Relaxed structures from a DFT study of interstitial P in Bi2Te3 (R-3m)

They can include metastable forms and reference structures, such as a clean host or a free molecule. Learned potentials proposed many of the starting structures, and made any amorphous part.

A periodic cell (Bi38PTe57, charge +2, atomic moments summing to 0.6 μB), relaxed in r2SCAN+rVV10 with forces of up to 0.15 eV/Å left:
96
Lattice="-4.3949 10.1496 -10.4599 -15.3822 3.8061 0 -4.3949 12.687 10.4599" pbc="T T T"
Bi -17.66 12.518 -8.537
Bi -8.834 12.662 -8.462
Bi -13.208 12.747 -8.392
Te -4.424 7.584 -6.751
Te -6.581 11.423 -6.812
Te -13.197 15.243 -6.756
Te -17.505 15.256 -6.848
Te -15.417 11.437 -6.734
Te -11 11.405 -6.749
Te -8.768 15.187 -6.735
P -19.05 16.134 -5.02
Te -10.986 6.339 -3.754
Te -13.193 10.159 -3.753
Te -6.625 6.354 -3.739
Te -17.593 10.188 -3.717
Te -8.777 10.17 -3.733
Te -15.35 13.926 -3.71
Te -10.985 13.953 -3.732
Te -13.198 17.736 -3.704
Te -8.796 17.744 -3.737
Te -4.375 10.259 -3.619
Te -6.545 13.923 -3.643
Te -17.619 17.631 -3.628
Bi -8.809 5.034 -2.058
Bi -13.185 5.092 -2.052
Bi -15.378 8.884 -2.054
Bi -10.984 8.893 -2.091
Bi -6.605 16.459 -2.056
Bi -8.803 20.293 -2.051
Bi -4.413 5.117 -2.048
Bi -6.679 8.829 -1.983
Bi -17.475 12.679 -1.961
Bi -13.127 12.663 -2.017
Bi -8.814 12.689 -2.009
Bi -15.275 16.4 -1.956
Bi -10.963 16.487 -2.015
Bi -13.2 20.284 -2.004
Bi -17.609 20.499 -1.924
Bi -19.849 16.527 -1.661
Te -11.004 3.788 -0.019
Te -6.614 3.797 -0.013
Te -2.221 3.808 -0.033
Te -13.178 7.628 -0.044
Te -8.768 7.614 -0.021
Te -4.402 7.617 0.003
Te -15.379 11.418 -0.006
Te -10.967 11.393 0.009
Te -13.181 15.192 0.01
Te -8.8 15.212 0.019
Te -15.419 19.006 -0.001
Te -11 19.012 -0.006
Te -21.985 22.828 0.025
Te -17.606 22.822 -0.041
Te -13.199 22.827 -0.016
Te -6.639 11.393 0.056
Te -17.567 15.201 0.076
Te -19.807 19.073 0.076
Bi -15.437 6.355 1.848
Bi -10.887 6.414 1.857
Bi -6.54 6.329 2.04
Bi -17.611 10.143 1.997
Bi -13.196 10.137 2.026
Bi -8.859 17.717 2.032
Bi -13.229 17.756 2.016
Bi -15.403 21.542 2.023
Bi -11.026 21.553 2.005
Bi -8.833 10.124 2.121
Bi -4.411 10.132 2.068
Bi -15.389 13.926 2.091
Bi -10.997 13.912 2.056
Bi -6.623 13.947 2.078
Bi -17.595 17.744 2.08
Bi -19.806 21.569 2.123
Te -15.392 8.844 3.65
Te -11.027 8.827 3.725
Te -17.589 12.649 3.743
Te -11.026 16.466 3.726
Te -13.198 20.292 3.718
Te -6.597 8.836 3.763
Te -13.177 12.64 3.757
Te -8.818 12.661 3.776
Te -19.791 16.474 3.76
Te -15.38 16.476 3.755
Te -6.624 16.484 3.762
Te -17.574 20.289 3.76
Te -15.411 11.436 6.739
Te -6.624 11.396 6.731
Te -17.617 15.24 6.711
Te -13.193 15.213 6.71
Te -8.796 15.253 6.719
Te -19.791 19.038 6.709
Te -11.023 11.419 6.759
Bi -15.412 13.997 8.396
Bi -10.951 13.989 8.423
Bi -6.592 13.953 8.397
Te -4.404 12.664 10.419

A periodic cell (Bi38PTe57, charge -1), relaxed in r2SCAN+rVV10:
96
Lattice="-4.3949 10.1496 -10.4599 -15.3822 3.8061 0 -4.3949 12.687 10.4599" pbc="T T T"
Te -19.723 13.958 -10.437
Bi -17.55 12.646 -8.41
Bi -13.172 12.637 -8.428
Bi -8.77 12.689 -8.421
Te -4.352 7.555 -6.7
Te -15.354 11.371 -6.7
Te -10.949 11.428 -6.69
Te -6.575 11.409 -6.707
Te -17.58 15.202 -6.702
Te -13.199 15.185 -6.717
Te -8.808 15.232 -6.713
Te -10.971 6.309 -3.767
Te -6.582 6.269 -3.806
Te -8.806 10.122 -3.799
Te -4.403 10.124 -3.778
Te -13.207 10.151 -3.75
Te -6.611 13.949 -3.77
Te -15.413 13.96 -3.772
Te -11.027 13.967 -3.796
Te -17.616 17.75 -3.766
Te -13.198 17.765 -3.783
Te -17.558 10.144 -3.742
Te -8.76 17.767 -3.75
Bi -8.768 5.017 -2.072
Bi -4.382 5.058 -2.051
Bi -6.608 8.826 -2.092
Bi -10.999 8.864 -2.08
Bi -13.204 12.71 -2.067
Bi -8.825 12.674 -2.081
Bi -15.386 16.511 -2.058
Bi -13.104 20.293 -2.065
Bi -13.15 5.066 -1.995
Bi -17.6 12.692 -2.036
Bi -19.8 16.469 -2.044
Bi -10.972 16.489 -2.043
Bi -6.587 16.463 -2.031
Bi -17.562 20.261 -2.033
Bi -8.731 20.277 -1.99
Bi -15.391 8.931 -1.949
Te -4.424 7.518 -0.089
Te -6.669 11.35 -0.102
Te -8.859 15.216 -0.08
Te -15.23 19.089 -0.078
Te -6.581 3.727 -0.038
Te -10.953 3.778 0.019
Te -2.191 3.841 0.039
Te -13.171 7.619 0.016
Te -8.805 7.567 -0.039
Te -11.024 11.397 -0.039
Te -15.401 11.497 0.046
Te -17.623 15.245 0.009
Te -13.222 15.251 -0.046
Te -19.77 18.971 0.016
Te -10.888 19.03 -0.019
Te -21.917 22.781 0.045
Te -17.495 22.776 0.042
Te -13.093 22.845 -0.015
Bi -17.374 17.86 1.91
Bi -15.377 6.349 2.042
Bi -11.001 6.311 2.033
Bi -6.636 6.254 1.982
Bi -8.87 10.08 1.987
Bi -4.549 10.108 2.007
Bi -17.612 10.208 2.05
Bi -13.227 10.155 2.038
Bi -6.687 13.79 2.013
Bi -11.065 13.932 1.987
Bi -15.43 13.987 2.035
Bi -13.066 17.767 2.017
Bi -19.724 21.5 2.046
Bi -10.934 21.543 2.04
Bi -15.283 21.616 2.024
Bi -8.711 17.672 2.067
P -5.478 12.027 3.637
Te -6.68 8.738 3.685
Te -11.031 8.859 3.744
Te -8.94 12.641 3.687
Te -13.226 12.698 3.748
Te -15.241 16.563 3.691
Te -17.421 20.354 3.707
Te -15.414 8.9 3.756
Te -17.654 12.777 3.758
Te -10.938 16.437 3.753
Te -6.525 16.358 3.754
Te -13.109 20.285 3.758
Te -18.87 17.036 4.291
Te -15.372 11.395 6.722
Te -10.965 11.367 6.698
Te -6.47 11.443 6.74
Te -13.168 15.154 6.71
Te -8.739 15.153 6.681
Te -17.449 15.168 6.802
Te -19.74 19.149 6.821
Bi -10.936 13.909 8.39
Bi -15.331 13.884 8.497
Bi -6.565 13.965 8.464

A periodic cell (Bi38PTe57, charge +1), relaxed in r2SCAN+rVV10:
96
Lattice="-4.3949 10.1496 -10.4599 -15.3822 3.8061 0 -4.3949 12.687 10.4599" pbc="T T T"
Te -19.752 13.942 -10.432
Bi -17.543 12.672 -8.416
Bi -13.14 12.696 -8.415
Bi -8.773 12.689 -8.397
Te -4.363 7.596 -6.689
Te -15.325 11.44 -6.716
Te -10.961 11.425 -6.676
Te -6.58 11.409 -6.685
Te -17.58 15.203 -6.698
Te -13.193 15.207 -6.682
Te -8.803 15.222 -6.679
Te -6.582 6.212 -3.838
Te -10.985 6.305 -3.761
Te -8.815 10.112 -3.801
Te -4.389 10.137 -3.76
Te -11.028 13.954 -3.759
Te -13.202 10.148 -3.728
Te -6.619 13.942 -3.749
Te -15.407 13.969 -3.72
Te -17.607 17.747 -3.73
Te -13.208 17.776 -3.734
Te -8.808 17.758 -3.738
Te -17.557 10.24 -3.64
Bi -8.766 5.012 -2.091
Bi -4.402 5.036 -2.071
Bi -6.619 8.802 -2.138
Bi -8.833 12.645 -2.083
Bi -11.038 16.497 -2.057
Bi -13.127 5.06 -1.976
Bi -10.994 8.844 -2.05
Bi -13.209 12.683 -2.023
Bi -17.593 12.751 -1.964
Bi -19.822 16.465 -2.036
Bi -15.417 16.499 -2.009
Bi -6.613 16.476 -2.026
Bi -17.617 20.263 -1.993
Bi -13.163 20.323 -2.022
Bi -8.763 20.284 -2.01
Bi -15.363 8.934 -1.932
Te -6.651 11.196 -0.157
Te -8.792 7.484 -0.073
Te -10.95 3.752 0.009
Te -6.559 3.798 -0.012
Te -2.199 3.836 0.042
Te -13.169 7.604 0.027
Te -11.023 11.378 -0.026
Te -13.219 15.23 0.013
Te -8.845 15.201 0.013
Te -15.349 19.044 0.033
Te -21.957 22.811 0.017
Te -13.144 22.842 0.018
Te -17.505 22.851 -0.014
Te -4.413 7.665 0.071
Te -15.395 11.466 0.064
Te -17.613 15.295 0.059
Te -19.831 19.012 0.051
Te -10.93 18.982 0.071
Bi -6.865 13.686 1.808
Bi -11.007 6.281 2.03
Bi -8.904 9.967 1.952
Bi -4.475 10.069 1.96
Bi -11.106 13.898 2.012
Bi -17.539 17.865 2.021
Bi -19.638 21.629 1.955
Bi -15.389 6.333 2.052
Bi -6.62 6.302 2.058
Bi -13.229 10.134 2.055
Bi -17.587 10.15 2.083
Bi -15.443 13.984 2.078
Bi -13.169 17.736 2.079
Bi -8.777 17.759 2.067
Bi -15.316 21.582 2.068
Bi -10.964 21.557 2.054
Te -8.948 12.453 3.633
Te -6.643 8.861 3.725
Te -11.031 8.803 3.753
Te -15.396 8.866 3.785
Te -17.653 12.723 3.766
Te -13.245 12.666 3.78
Te -10.962 16.424 3.759
Te -15.399 16.521 3.785
Te -13.149 20.286 3.782
Te -17.525 20.366 3.768
Te -19.733 16.702 3.865
Te -21.715 20.752 4.014
P -6.352 14.455 4.315
Te -15.397 11.374 6.725
Te -10.979 11.376 6.745
Te -13.178 15.135 6.675
Te -17.572 15.219 6.738
Te -8.728 15.215 6.72
Te -6.565 11.438 6.752
Te -19.71 19.092 6.849
Bi -15.373 13.926 8.422
Bi -10.965 13.95 8.406
Bi -6.536 13.96 8.5

A periodic cell (Bi38PTe57, charge +3), relaxed in r2SCAN+rVV10:
96
Lattice="-4.3949 10.1496 -10.4599 -15.3822 3.8061 0 -4.3949 12.687 10.4599" pbc="T T T"
Bi -6.571 8.878 -8.353
Bi -17.552 12.606 -8.359
Bi -8.752 12.678 -8.388
Bi -13.114 12.628 -8.338
Te -4.384 7.531 -6.689
Te -15.346 11.354 -6.672
Te -6.574 11.406 -6.655
Te -17.557 15.18 -6.681
Te -13.202 15.192 -6.678
Te -8.788 15.203 -6.668
Te -10.952 11.391 -6.643
Te -6.556 6.256 -3.79
Te -8.797 10.085 -3.795
Te -4.391 10.114 -3.805
Te -15.373 13.943 -3.767
Te -10.988 13.944 -3.806
Te -6.583 13.93 -3.805
Te -17.549 17.734 -3.796
Te -8.78 17.749 -3.782
Te -13.198 17.762 -3.791
Te -10.954 6.269 -3.737
Te -17.574 10.147 -3.744
Te -13.18 10.137 -3.74
Bi -4.358 4.986 -2.064
Bi -6.597 8.797 -2.133
Bi -8.792 12.638 -2.123
Bi -17.585 12.72 -2.067
Bi -19.762 16.471 -2.104
Bi -11.017 16.486 -2.125
Bi -6.582 16.468 -2.09
Bi -17.558 20.265 -2.105
Bi -13.205 20.321 -2.131
Bi -8.735 5.022 -2.036
Bi -10.987 8.829 -2.025
Bi -13.153 12.698 -2.048
Bi -15.39 16.457 -2.035
Bi -8.715 20.245 -2.011
Bi -12.993 4.913 -1.929
Bi -15.383 9.07 -1.939
Te -6.592 11.342 -0.077
Te -8.817 15.202 -0.066
Te -19.729 19.025 -0.07
Te -10.952 3.745 0
Te -6.575 3.758 0.021
Te -2.185 3.803 0.049
Te -13.185 7.564 -0.009
Te -8.77 7.558 -0.018
Te -4.386 7.588 0.036
Te -15.378 11.415 -0.016
Te -10.976 11.383 -0.03
Te -17.581 15.223 -0.004
Te -13.186 15.21 -0.009
Te -15.347 19.028 0.011
Te -10.974 18.994 0.05
Te -21.938 22.775 0.019
Te -17.527 22.793 0.025
Te -13.16 22.789 0.041
Te -24.131 26.584 0.053
Bi -6.677 13.868 1.687
Bi -4.447 9.923 1.921
Bi -17.492 17.846 1.942
Bi -8.96 17.768 1.923
Bi -10.999 6.316 2.037
Bi -13.172 10.108 2.029
Bi -8.81 10.087 2.006
Bi -11.024 13.899 2.017
Bi -19.634 21.56 1.986
Bi -15.352 6.3 2.08
Bi -6.627 6.275 2.067
Bi -17.556 10.102 2.117
Bi -15.401 14.002 2.079
Bi -13.193 17.724 2.073
Bi -15.33 21.536 2.111
Te -8.745 12.668 3.647
Te -6.609 8.832 3.741
Te -13.191 12.654 3.747
Te -10.995 16.438 3.749
Te -6.485 16.355 3.689
Te -19.79 16.585 3.678
Te -15.344 8.849 3.785
Te -10.981 8.853 3.751
Te -17.603 12.681 3.755
Te -15.41 16.491 3.777
Te -17.533 20.277 3.783
Te -13.16 20.252 3.809
P -5.918 14.273 5.065
Te -10.948 11.428 6.646
Te -15.354 11.382 6.661
Te -17.53 15.152 6.72
Te -13.149 15.166 6.703
Te -6.535 11.412 6.777
Te -8.735 15.164 6.766
Te -19.736 19.002 6.819
Bi -15.341 13.869 8.423
Bi -10.972 13.941 8.43
Bi -6.57 13.887 8.657

A periodic cell (Bi38PTe57, atomic moments summing to 0.6 μB), relaxed in r2SCAN+rVV10 with forces of up to 0.11 eV/Å left:
96
Lattice="-4.3949 10.1496 -10.4599 -15.3822 3.8061 0 -4.3949 12.687 10.4599" pbc="T T T"
Te -19.747 13.958 -10.439
Bi -13.189 12.649 -8.41
Bi -17.571 12.661 -8.404
Bi -8.781 12.696 -8.409
Te -4.368 7.569 -6.691
Te -15.378 11.39 -6.688
Te -10.968 11.433 -6.677
Te -6.586 11.418 -6.692
Te -17.591 15.215 -6.697
Te -13.208 15.197 -6.707
Te -8.816 15.236 -6.705
Te -10.981 6.316 -3.77
Te -6.586 6.284 -3.8
Te -8.805 10.131 -3.799
Te -4.407 10.137 -3.779
Te -13.206 10.155 -3.759
Te -15.404 13.968 -3.773
Te -11.016 13.969 -3.791
Te -6.609 13.954 -3.774
Te -17.606 17.753 -3.771
Te -13.191 17.766 -3.77
Te -17.572 10.157 -3.748
Te -8.773 17.762 -3.75
Bi -8.774 5.033 -2.069
Bi -6.612 8.838 -2.094
Bi -10.998 8.87 -2.075
Bi -13.196 12.71 -2.064
Bi -8.819 12.678 -2.083
Bi -15.384 16.506 -2.063
Bi -13.153 5.076 -1.992
Bi -4.387 5.062 -2.05
Bi -15.393 8.957 -1.97
Bi -17.602 12.706 -2.041
Bi -19.802 16.482 -2.049
Bi -10.982 16.488 -2.04
Bi -6.588 16.474 -2.034
Bi -17.562 20.271 -2.046
Bi -13.114 20.304 -2.048
Bi -8.756 20.274 -1.991
Te -4.425 7.552 -0.065
Te -6.66 11.365 -0.076
Te -8.838 15.212 -0.05
Te -6.592 3.744 -0.029
Te -10.969 3.784 0.012
Te -2.201 3.835 0.03
Te -13.183 7.617 0.007
Te -8.809 7.574 -0.037
Te -11.023 11.4 -0.035
Te -15.403 11.483 0.035
Te -17.623 15.247 0.021
Te -13.221 15.245 -0.029
Te -19.778 18.985 0.027
Te -10.916 19.026 0.003
Te -15.26 19.084 -0.049
Te -21.937 22.796 0.037
Te -17.518 22.788 0.039
Te -13.122 22.846 -0.001
Bi -17.38 17.88 1.888
Bi -15.39 6.348 2.048
Bi -11.014 6.317 2.036
Bi -6.644 6.268 1.993
Bi -8.876 10.087 2
Bi -4.537 10.117 2.005
Bi -17.621 10.19 2.048
Bi -13.231 10.153 2.049
Bi -6.679 13.825 2.012
Bi -11.064 13.931 1.997
Bi -13.088 17.767 2.029
Bi -19.755 21.526 2.048
Bi -15.295 21.615 2.046
Bi -15.435 13.98 2.051
Bi -8.737 17.69 2.069
Bi -10.948 21.554 2.057
Te -6.676 8.765 3.699
P -5.469 12.045 3.716
Te -8.922 12.649 3.701
Te -15.273 16.548 3.716
Te -17.467 20.36 3.726
Te -15.421 8.9 3.762
Te -11.034 8.858 3.757
Te -13.226 12.69 3.759
Te -17.652 12.755 3.765
Te -10.959 16.443 3.76
Te -6.544 16.387 3.767
Te -13.13 20.288 3.775
Te -18.85 17.016 4.355
Te -15.366 11.399 6.717
Te -10.964 11.374 6.701
Te -6.515 11.43 6.741
Te -13.17 15.166 6.704
Te -8.757 15.173 6.681
Te -17.476 15.158 6.803
Te -19.767 19.134 6.805
Bi -10.946 13.924 8.394
Bi -15.31 13.887 8.492
Bi -6.584 13.964 8.462

A periodic cell (Bi38PTe57, charge +2, atomic moments summing to 0.6 μB), relaxed in r2SCAN+rVV10 with forces of up to 0.15 eV/Å left:
96
Lattice="-4.3949 10.1496 -10.4599 -15.3822 3.8061 0 -4.3949 12.687 10.4599" pbc="T T T"
Bi -17.653 12.493 -8.529
Bi -13.203 12.748 -8.375
Bi -8.826 12.672 -8.446
Te -17.543 15.209 -6.86
Te -6.591 11.426 -6.774
Te -4.438 7.59 -6.712
Te -15.42 11.44 -6.69
Te -11.003 11.416 -6.712
Te -8.776 15.201 -6.7
Te -13.194 15.251 -6.709
P -19.041 16.153 -5.049
Te -10.991 6.336 -3.788
Te -6.619 6.348 -3.778
Te -13.184 10.149 -3.792
Te -17.591 10.173 -3.762
Te -8.779 10.154 -3.778
Te -10.973 13.94 -3.767
Te -8.797 17.733 -3.775
Te -4.348 10.229 -3.672
Te -15.356 13.924 -3.744
Te -6.55 13.916 -3.688
Te -13.196 17.722 -3.741
Te -17.594 17.669 -3.646
Bi -8.824 5.04 -2.068
Bi -13.197 5.079 -2.07
Bi -4.424 5.106 -2.068
Bi -15.387 8.878 -2.079
Bi -10.993 8.887 -2.099
Bi -6.617 16.45 -2.074
Bi -8.816 20.285 -2.076
Bi -6.662 8.837 -2.04
Bi -17.485 12.661 -1.979
Bi -13.138 12.656 -2.036
Bi -8.814 12.675 -2.027
Bi -15.282 16.392 -1.961
Bi -10.973 16.477 -2.032
Bi -13.212 20.276 -2.026
Bi -17.612 20.489 -1.935
Bi -19.85 16.514 -1.696
Te -11.005 3.805 -0.005
Te -6.616 3.803 -0.011
Te -2.22 3.809 -0.034
Te -13.174 7.626 -0.041
Te -8.778 7.619 -0.004
Te -4.411 7.618 0.001
Te -15.374 11.412 -0.005
Te -10.97 11.397 0.008
Te -13.176 15.192 0.016
Te -8.8 15.205 0.016
Te -15.415 19.007 0.004
Te -11 19.009 -0.008
Te -21.987 22.815 0.016
Te -17.604 22.837 -0.024
Te -13.205 22.827 -0.017
Te -6.638 11.386 0.057
Te -17.57 15.198 0.073
Te -19.807 19.069 0.07
Bi -15.441 6.366 1.858
Bi -10.873 6.441 1.903
Bi -13.187 10.142 2.049
Bi -17.605 10.157 2.017
Bi -13.215 17.762 2.04
Bi -15.391 21.549 2.042
Bi -11.018 21.558 2.019
Bi -6.54 6.338 2.056
Bi -8.819 10.137 2.136
Bi -4.4 10.137 2.093
Bi -15.379 13.931 2.107
Bi -10.979 13.921 2.078
Bi -6.609 13.957 2.097
Bi -8.848 17.721 2.053
Bi -17.588 17.752 2.094
Bi -19.789 21.571 2.14
Te -15.401 8.864 3.687
Te -6.603 8.849 3.803
Te -11.019 8.858 3.784
Te -17.588 12.661 3.788
Te -13.178 12.656 3.794
Te -8.81 12.673 3.819
Te -19.797 16.486 3.802
Te -15.386 16.487 3.787
Te -11.024 16.477 3.772
Te -6.624 16.499 3.799
Te -17.574 20.3 3.798
Te -13.201 20.3 3.756
Te -15.402 11.424 6.711
Te -11.018 11.412 6.723
Te -6.624 11.387 6.69
Te -17.608 15.222 6.669
Te -13.197 15.214 6.678
Te -8.798 15.24 6.68
Te -19.792 19.025 6.675
Bi -6.608 13.943 8.382
Bi -15.419 13.992 8.382
Bi -10.969 13.986 8.406
Te -4.408 12.663 10.421

A periodic cell (Bi38PTe57, charge -1), relaxed in r2SCAN+rVV10:
96
Lattice="-4.3949 10.1496 -10.4599 -15.3822 3.8061 0 -4.3949 12.687 10.4599" pbc="T T T"
Te -19.715 13.97 -10.409
Bi -13.169 12.641 -8.403
Bi -17.551 12.657 -8.396
Bi -8.767 12.694 -8.411
Te -4.337 7.556 -6.701
Te -15.349 11.373 -6.699
Te -10.925 11.441 -6.679
Te -6.56 11.422 -6.704
Te -17.574 15.22 -6.714
Te -13.19 15.196 -6.725
Te -8.808 15.242 -6.728
Te -6.567 6.29 -3.759
Te -8.799 10.153 -3.759
Te -10.961 6.31 -3.718
Te -17.547 10.177 -3.687
Te -13.202 10.16 -3.713
Te -4.393 10.168 -3.726
Te -15.409 13.992 -3.729
Te -11.016 14.006 -3.748
Te -6.592 13.986 -3.718
Te -17.608 17.785 -3.715
Te -13.185 17.795 -3.723
Te -8.741 17.788 -3.686
Bi -10.977 8.881 -2.06
Bi -6.586 8.859 -2.069
Bi -8.798 12.71 -2.059
Bi -8.731 5.038 -2.047
Bi -13.119 5.069 -1.959
Bi -4.347 5.095 -2.011
Bi -17.581 12.729 -1.996
Bi -13.186 12.732 -2.046
Bi -19.774 16.498 -2.003
Bi -15.365 16.53 -2.033
Bi -10.949 16.511 -2.011
Bi -6.557 16.487 -1.979
Bi -17.534 20.286 -1.997
Bi -13.096 20.31 -2.006
Bi -8.74 20.297 -1.952
Bi -15.368 8.916 -1.942
Te -4.423 7.56 -0.064
Te -6.666 11.369 -0.083
Te -6.57 3.733 -0.016
Te -2.184 3.839 0.041
Te -13.161 7.627 0.027
Te -8.798 7.572 -0.033
Te -11.022 11.405 -0.042
Te -15.395 11.502 0.045
Te -8.836 15.223 -0.048
Te -17.624 15.253 0.028
Te -13.216 15.252 -0.042
Te -10.872 19.041 0.025
Te -15.21 19.108 -0.044
Te -13.08 22.867 0.022
Te -10.935 3.797 0.054
Te -19.772 18.99 0.051
Te -21.916 22.803 0.077
Te -17.479 22.786 0.091
Bi -17.356 17.887 1.888
Bi -11.01 6.319 2.039
Bi -6.651 6.26 1.978
Bi -15.39 6.356 2.047
Bi -8.902 10.085 1.983
Bi -17.639 10.21 2.045
Bi -13.243 10.157 2.029
Bi -11.08 13.932 1.982
Bi -15.454 13.976 2.035
Bi -13.061 17.763 2.034
Bi -4.599 10.149 2.055
Bi -6.67 13.801 2.062
Bi -8.717 17.68 2.081
Bi -19.734 21.511 2.059
Bi -15.273 21.629 2.062
Bi -10.934 21.552 2.061
Te -6.708 8.737 3.673
Te -15.417 8.914 3.73
Te -11.039 8.865 3.733
P -5.442 12.078 3.731
Te -8.953 12.634 3.669
Te -13.227 12.693 3.727
Te -17.66 12.765 3.733
Te -10.93 16.423 3.745
Te -15.238 16.567 3.674
Te -17.418 20.342 3.695
Te -6.519 16.362 3.757
Te -13.085 20.272 3.765
Te -18.734 16.949 4.299
Te -6.494 11.436 6.735
Te -8.728 15.18 6.738
Te -15.347 11.426 6.794
Te -10.956 11.385 6.755
Te -13.155 15.162 6.763
Te -19.728 19.123 6.835
Te -17.425 15.154 6.891
Bi -10.903 13.936 8.416
Bi -6.542 13.953 8.477
Bi -15.281 13.899 8.572

A periodic cell (Bi20PTe30, charge -1), relaxed in r2SCAN+rVV10 with forces of up to 0.12 eV/Å left:
51
Lattice="-10.9873 3.8061 0 -2.1975 6.3435 -10.4599 -2.1975 -8.8809 -10.4599" pbc="T T T"
Bi -13.288 -0.013 -18.91
Bi -8.822 0.041 -18.917
Te -11.089 -1.17 -17.168
Te -6.56 -1.135 -17.132
Te -13.235 2.461 -17.126
Te -13.172 -2.481 -14.297
Te -4.384 -2.463 -14.289
Te -8.768 -2.435 -14.261
Te -10.958 1.329 -14.278
Te -6.586 1.327 -14.261
Te -13.199 5.129 -14.294
Bi -13.19 0.037 -12.573
Bi -6.616 3.859 -12.57
Bi -13.236 7.637 -12.558
Bi -11.03 -3.779 -12.525
Bi -6.57 -3.777 -12.521
Bi -8.788 0.023 -12.486
Bi -4.408 0.074 -12.493
Bi -11.008 3.848 -12.548
Te -6.614 -1.389 -10.565
Te -2.211 -8.844 -10.453
Te -8.822 -5.096 -10.501
Te -4.372 -5.107 -10.513
Te -2.21 -1.253 -10.492
Te -10.988 -1.222 -10.49
Te -8.823 2.618 -10.463
Te -4.464 2.561 -10.459
Te -11.074 6.377 -10.542
Te -6.606 6.373 -10.498
Bi -6.675 1.049 -8.683
Bi -2.17 -6.341 -8.45
Bi -8.871 -2.606 -8.431
Bi -4.368 -2.64 -8.446
Bi -11.004 1.282 -8.434
Bi -2.246 1.279 -8.417
Bi -8.795 5.159 -8.368
Bi -4.623 5.184 -8.217
Te -4.448 -0.171 -6.811
Te -8.874 -0.139 -6.756
Te -6.63 -3.836 -6.687
Te -2.207 -3.833 -6.672
Te -11.018 3.796 -6.658
Te -2.274 3.781 -6.65
P -6.794 5.013 -6.58
Te -6.287 2.632 -6.302
Te -2.22 -1.201 -3.859
Te -6.607 -1.197 -3.844
Te -8.829 2.58 -3.789
Te -4.299 2.563 -3.693
Bi -6.614 1.297 -2.023
Bi -2.169 1.27 -2.029

A periodic cell (Bi20PTe30, charge +1), relaxed in r2SCAN+rVV10 with forces of up to 0.27 eV/Å left:
51
Lattice="-10.9873 3.8061 0 -2.1975 6.3435 -10.4599 -2.1975 -8.8809 -10.4599" pbc="T T T"
Bi -13.223 -0.038 -18.878
Bi -8.83 0.043 -18.914
Te -11.007 -1.325 -17.136
Te -13.189 2.469 -17.131
Te -6.549 -0.638 -16.88
P -6.661 -3.032 -16.27
Te -8.687 -2.531 -14.405
Te -13.18 -2.485 -14.282
Te -10.939 1.318 -14.3
Te -13.15 5.12 -14.3
Te -4.375 -2.436 -14.235
Te -6.483 1.445 -14.201
Bi -8.707 0.101 -12.57
Bi -10.959 3.832 -12.556
Bi -11.076 -3.879 -12.544
Bi -6.545 -3.798 -12.493
Bi -13.15 0.031 -12.549
Bi -4.31 0.069 -12.463
Bi -6.567 3.896 -12.476
Bi -13.199 7.606 -12.546
Te -8.801 -5.085 -10.478
Te -4.37 -5.075 -10.485
Te -6.585 -1.321 -10.521
Te -10.941 -1.25 -10.506
Te -13.143 2.534 -10.459
Te -8.769 2.494 -10.539
Te -4.409 2.514 -10.468
Te -10.996 6.324 -10.472
Te -6.618 6.399 -10.429
Bi -2.061 -6.298 -8.486
Bi -6.639 1.1 -8.453
Bi -8.793 -2.586 -8.433
Bi -4.379 -2.55 -8.439
Bi -2.195 1.204 -8.441
Bi -10.947 1.252 -8.43
Bi -4.618 4.872 -8.415
Bi -8.845 5.071 -8.416
Te -6.618 -3.814 -6.679
Te -2.157 -3.808 -6.707
Te -8.819 -0.091 -6.663
Te -4.417 -0.065 -6.676
Te -6.741 3.559 -6.716
Te -2.251 3.722 -6.685
Te -11.018 3.758 -6.67
Te -6.546 -1.215 -3.82
Te -2.171 -1.219 -3.815
Te -8.798 2.546 -3.829
Te -4.381 2.56 -3.817
Bi -6.591 1.281 -2.071
Bi -2.212 1.296 -2.076
Te -0.011 -0.001 -0.012

A periodic cell (Bi20PTe30, charge +1), relaxed in r2SCAN+rVV10 with forces of up to 0.17 eV/Å left:
51
Lattice="-10.9873 3.8061 0 -2.1975 6.3435 -10.4599 -2.1975 -8.8809 -10.4599" pbc="T T T"
Bi -8.884 -0.123 -19.031
Bi -13.266 -0.047 -18.924
Te -11.052 -1.291 -17.168
Te -6.69 -1.333 -17.213
Te -13.437 2.494 -17.199
Te -8.234 2.14 -16.998
P -10.239 3.415 -16.313
Te -13.217 -2.486 -14.35
Te -8.83 -2.469 -14.329
Te -4.459 -2.49 -14.302
Te -10.987 1.348 -14.292
Te -13.14 5.088 -14.27
Te -8.728 5.09 -14.272
Te -6.494 1.259 -14.165
Bi -11.04 -3.791 -12.596
Bi -6.655 -3.781 -12.591
Bi -13.279 -0.035 -12.589
Bi -13.171 7.613 -12.565
Bi -8.792 -0.035 -12.502
Bi -4.372 -0.042 -12.471
Bi -6.521 3.782 -12.5
Bi -10.93 3.863 -12.52
Te -4.484 -5.065 -10.579
Te -8.875 -5.067 -10.509
Te -11.07 -1.267 -10.539
Te -6.644 -1.308 -10.475
Te -13.11 2.517 -10.452
Te -8.753 2.527 -10.477
Te -4.357 2.504 -10.463
Te -10.984 6.348 -10.468
Te -6.619 6.334 -10.515
Bi -2.334 -6.376 -8.524
Bi -4.283 -2.483 -8.5
Bi -10.966 1.228 -8.463
Bi -4.423 5.016 -8.451
Bi -8.994 -2.66 -8.421
Bi -6.572 1.24 -8.443
Bi -2.17 1.242 -8.406
Bi -8.816 5.025 -8.411
Te -2.182 -3.869 -6.739
Te -4.392 -0.072 -6.679
Te -8.784 -0.041 -6.688
Te -10.99 3.719 -6.668
Te -6.616 3.744 -6.678
Te -2.258 3.755 -6.677
Te -2.168 -1.271 -3.856
Te -4.412 2.571 -3.873
Te -8.774 2.565 -3.848
Bi -6.572 1.309 -2.093
Bi -2.233 1.264 -2.131
Te -0.049 -0.011 -0.073
